Simulation summary

Crystal & Space group & Case & Theory & Remark & Result & experiment \\
\hline
MoB & I4$_1$/amd, #141 & +3% equibiaxial strain in (100) & r2SCAN & - & density of states within about 0.2 eV of the Fermi level 0.355 states/eV per atom; energy relative to the unstrained cell 35.27 meV/atom; mean in-plane stress, positive in tension 17.42 GPa & - \\
AuEu$_2$AsP & Cmc2$_1$, #36 & - & PBE+U & - & largest spin moment on one atom 6.700 μB & - \\
VAlZn$_4$O$_8$ & P2/m, #10 & +2.4% [001] uniaxial strain, lateral dimensions fixed & PBE & - & energy relative to the unstrained cell 3.420 meV/atom; uniaxial stress, positive in tension 5.121 GPa & - \\
SnPdAg$_2$ & P3m1, #156 & - & PET-OMat-S (machine-learned potential) & without LO-TO splitting & highest zone-center phonon 185 cm⁻¹ & - \\
WAsBr & P$\bar{6}$m2, #187 & keeping the WPBr lattice & rev-vdW-DF2 & - & calculated band gap 0.00 eV & - \\
Zr$_2$GeSiO$_8$ & I$\bar{4}$, #82 & - & SevenNet-l3i5+D3(BJ) (machine-learned potential) & - & formation energy -2.84 eV per atom & - \\
NbTaC2 & P4/mmm & - & LDA & - & volume 10.9 Å³ per atom & - \\
ZnPdPtCo & Pmm2, #25 & -2% equibiaxial strain in (100) & PBE & - & magnetic moment 0.58 μB per atom & - \\
Ta$_2$ZrMgO$_8$ & Cm, #8 & +1% equibiaxial strain in (001) & PBE & - & calculated smallest direct gap 3.222 eV & - \\
Ba2TiSnO6 & P4/mmm & - & r2SCAN & - & lattice constant a 4.074 Å; lattice constant c 8.114 Å; density 6.624 g/cm³; mean distance to the nearest neighbour 2.172 Å; shortest distance from Ti to its first shell of neighbours 1.956 Å; longest distance from Ti to its first shell of neighbours 2.037 Å & - \\
trigonal ordered WS$_{0.5}$Se$_{0.5}$Te & P3m1 & +1.5% biaxial strain in the (0001) plane & SevenNet-0+D3(BJ) (machine-learned potential) & - & energy relative to the unstrained cell 4.670 meV/atom; mean in-plane stress, positive in tension 2.314 GPa & - \\
Sn$_2$Cu$_3$Co$_3$ & Amm2, #38 & - & RPBE & doubtful: it includes the strain energy of another functional's geometry & formation energy 0.21 eV per atom & - \\
Ti3W3SiGe2 & P-62m & - & PBEsol & - & volume 15.3 Å³ per atom & - \\
Ni$_2$YB$_2$C & I4/mmm, #139 & -2% uniaxial strain parallel to [001] & PBE & - & lattice constant a 3.571 Å; lattice constant c 10.19 Å; density 6.132 g/cm³; mean distance to the nearest neighbour 1.857 Å; shortest distance from Y to its first shell of neighbours 2.525 Å; longest distance from Y to its first shell of neighbours 2.525 Å & unstrained Ni2YB2C (I4/mmm): a = 3.527, c = 10.553 Å (100 K) \\
Sn$_3$HfO$_8$ & Pmmm, #47 & - & HSE06@PBE & - & calculated smallest direct gap 2.491 eV & - \\
AgRbSe & F$\bar{4}$3m, #216 & - & SevenNet-l3i5 (machine-learned potential) & - & lowest optical phonon at the zone centre (negative if imaginary) -45.38 cm⁻¹ & - \\
WAsI & P$\bar{6}$m2, #187 & - & r2SCAN & doubtful: it includes the strain energy of another functional's geometry & formation energy 0.47 eV per atom & - \\
CaAgZn & C2/m & - & PBEsol & - & lattice constant a 10.55 Å; lattice constant b 4.552 Å; lattice constant c 7.208 Å; density 5.581 g/cm³; mean distance to the nearest neighbour 2.779 Å; β of the conventional cell 132.8 ° & - \\
HfZrO4 & - & sheet & r2SCAN & - & calculated smallest direct gap 5.195 eV & - \\
ordered Hf$_{0.2}$Ti$_{0.8}$Se$_2$ & P$\bar{3}$m1, #164 & - & r2SCAN & doubtful: the average over energy may be far from the value at the Fermi level itself, and can even change the other way & density of states within about 0.4 eV of the Fermi level 0.225 states/eV per atom & - \\
ZnMnTe$_2$ & R$\bar{3}$m, #166 & - & WC & - & density of states within about 0.2 eV of the Fermi level 0.507 states/eV per atom; mean Fermi velocity 4.885 10⁵ m/s; spin polarisation near the Fermi level -3.81 %; largest spin moment on one atom 3.617 μB & - \\
double perovskite MoZnBa$_2$O$_6$ & - & -2.25% equibiaxial strain in (001) & HSE06@PBE & - & calculated smallest direct gap 4.204 eV & - \\
Ga3Al3As5Sb & Cm & - & MACE-MPA-0+D3(BJ) (machine-learned potential) & - & lowest optical phonon at the zone centre (negative if imaginary) 53.07 cm⁻¹ & - \\
GaNi$_2$LaSi & I4mm, #107 & - & PBEsol & - & volume 16.6 Å³ per atom & - \\
ZnCoMg$_2$O$_4$ & P4mm, #99 & - & MACE-MPA-0 (machine-learned potential) & not the ground state & bulk modulus 154 GPa & - \\
sinoite (Si$_2$N$_2$O) & - & -0.8% equibiaxial strain in (001) & PET-MAD-S 1.6 (machine-learned potential) & - & volume 11.7 Å³ per atom & unstrained Si2N2O (Cmc21): volume = 11.70 Å³/atom (diffraction) \\
Ru$_9$MoNb$_2$ & P4/mmm, #123 & at 6 GPa & PBE & - & density of states within about 0.4 eV of the Fermi level 1.033 states/eV per atom & - \\
ordered ZnS$_{0.5}$Se$_{0.5}$ & P3m1, #156 & - & PBE & - & lowest optical phonon at the zone centre (negative if imaginary) 59.32 cm⁻¹ & - \\
SnMnNP & P3m1, #156 & +1% uniaxial strain parallel to [1$\bar{1}$00] & MACE-MPA-0 (machine-learned potential) & - & volume 16.8 Å³ per atom & - \\
Ti3HfCN3 & R3m & - & optB88-vdW & - & formation energy -1.80 eV per atom & - \\
GeTi3O8 & P312 & -4.5% uniaxial strain along [0001], other dimensions held & PET-OMat-S+D3(BJ) (machine-learned potential) & - & energy relative to the unstrained cell 11.81 meV/atom; uniaxial stress, positive in tension -3.756 GPa & - \\
Li2CaTa2O7 & I4/mmm & - & r2SCAN & - & formation energy -3.05 eV per atom & - \\